Formula & Space group & Case & Method & Remark & Result & lab value \\
\hline
Zr2NbCN2 & I4mm & - & DFT-PBEsol & - & lowest zone-centre optic mode frequency (negative when imaginary) 163.0 cm^-1 & - \\
ordered Si$_{0.75}$Ge$_{0.25}$O$_2$ & Immm & - & DFT-PBEsol & - & average distance from Si to its 6 nearest neighbors 1.794 Å & - \\
CuAu-ordered Ga$_{0.5}$Al$_{0.5}$As & - & uniaxial strain ε = -1.2% along [001] & DFT-PBEsol & - & mean strain normal to the load axis 0.394 % & - \\
Li$_3$Sb (lithium antimonide) & Fm$\bar{3}$m & - & DFT-PBEsol & - & Poisson's ratio (Voigt–Reuss–Hill average) 0.178; polycrystalline P-wave velocity 4.518 km/s; transverse sound velocity v$_t$ of the polycrystalline aggregate 2.828 km/s; Debye temperature derived from elastic moduli 360.1 K & - \\
AgNO3 & R-3c & - & PBE+D3 & - & average volume per atom 13.4 Å³/atom & AgNO3 (Pbca): volume = 12.97 Å³/atom (diffraction) \\
Cs$_2$GeF$_6$ (cesium hexafluorogermanate) & Fm$\bar{3}$m & - & DFT (LDA) & - & average volume per atom 18.0 Å³/atom & volume = 20.18 Å³/atom (diffraction) \\
BeTe & F-43m & +1% uniaxial strain along [111], other dimensions held & GW (G0W0@PBEsol) & - & calculated lowest direct bandgap 4.491 eV & unstrained BeTe (zinc blende, F-43m): smallest direct gap = 4.1 eV (300 K, optical reflection) \\
WTaGe & P3m1 & - & DFT (r2SCAN) & without LO-TO splitting & highest optical phonon frequency at Γ 256 cm^-1 & - \\
hcp Mg & P63/mmc & +1.5% biaxial strain in the (0001) plane & SevenNet-l3i5 (machine-learned potential) & - & lowest zone-centre optic mode frequency (negative when imaginary) 114.8 cm^-1 & - \\
IrRuWTi & P4mm & in the TiWRuCu lattice & r²SCAN+SOC & - & density of states within about 0.2 eV of the Fermi energy 1.003 states/eV per atom; average Fermi velocity 2.681 10⁵ m/s & - \\
ZnAl2O4 spinel & Fd-3m & +1.6% uniaxial strain along [001] & GLLB-SC & - & calculated lowest direct bandgap 6.681 eV & - \\
BaCu2Se2 & I4/mmm & - & PW91 & - & average volume per atom 22.1 Å³/atom & volume = 21.52 Å³/atom (diffraction) \\
WVTaC$_2$ & R3m & - & DFT-PBEsol & - & electron-phonon resistivity at 300 K 33.4 micro-ohm cm & - \\
hcp hafnium & P6$_3$/mmc & - & DFT (r2SCAN) & - & density of states within about 0.2 eV of the Fermi energy 0.670 states/eV per atom; Drude ħω_p (rms average over x, y and z) 4.284 eV; Drude ħω_p (ab-plane component) 4.214 eV; intraband plasma frequency ω$_p$ (E ∥ c) 4.421 eV; ρ$_{0λ}$ averaged over transport directions 14.05 10⁻¹⁶ Ω m²; basal-plane ρλ 15.17 10⁻¹⁶ Ω m² & - \\
TaSb2 & I4/mcm & - & DFT (r2SCAN) & - & 300 K lattice-scattering resistivity in the basal plane 46.82 micro-ohm cm; phonon-limited resistivity along the c axis at room temperature 31.61 micro-ohm cm; electron-phonon mass enhancement parameter λ 0.613; mean free path of electrons at room temperature 4.067 nm & - \\
RuO2 & P42/mnm & at 1.5 GPa & optB88-vdW & - & average volume per atom 10.7 Å³/atom & RuO2 (P42/mnm) at ambient pressure: volume = 10.46 Å³/atom (diffraction) \\
Cu3OI & Pm-3m & - & MACE-MPA-0 (machine-learned potential) & - & average volume per atom 15.7 Å³/atom & - \\
NaNCO & R3m & - & DFT-PBEsol & - & bulk modulus B 27 GPa & - \\
ordered Sc$_{0.5}$Al$_{0.5}$N & P$\bar{4}$m2 & +2% (001) biaxial strain, out-of-plane dimension fixed & DFT-PBEsol & - & mean nearest-neighbour (NN) spacing 1.994 Å; distance from aluminum to the closest atom in its first coordination shell 1.962 Å; d$_{max}$ from Al to its first coordination shell 1.962 Å & - \\
Mg$_2$CaSb$_2$ & P$\bar{3}$m1 & under biaxial strain of -0.5% in the (0001) plane & DFT (LDA) & - & reciprocal of the direction-averaged inverse hole effective mass 0.204 m₀; elastic strain energy 0.506 meV per atom; ⟨σ$_∥$⟩ (tension positive) -0.540 GPa & - \\
rock-salt lead selenide & Fm$\bar{3}$m & - & DFT-PBE & - & bulk modulus B 47 GPa & bulk modulus = 54.1 GPa (298 K) \\
ordered Mg$_{0.25}$Cd$_{0.75}$Te & Cm & - & HSE06@PBE & - & calculated energy gap 1.84 eV & - \\
Mo3ZrN4 & P-6m2 & - & DFT-PBEsol & - & lowest zone-centre optic mode frequency (negative when imaginary) 94.46 cm^-1; 300 K lattice-scattering resistivity in the basal plane 34.68 micro-ohm cm; phonon-limited resistivity along the c axis at room temperature 520.4 micro-ohm cm; electron-phonon mass enhancement parameter λ 0.902; mean free path of electrons at room temperature 3.239 nm & - \\
CuAu-type IrNb & - & - & DFT-PBEsol & - & average volume per atom 15.5 Å³/atom & volume = 15.66 Å³/atom (diffraction) \\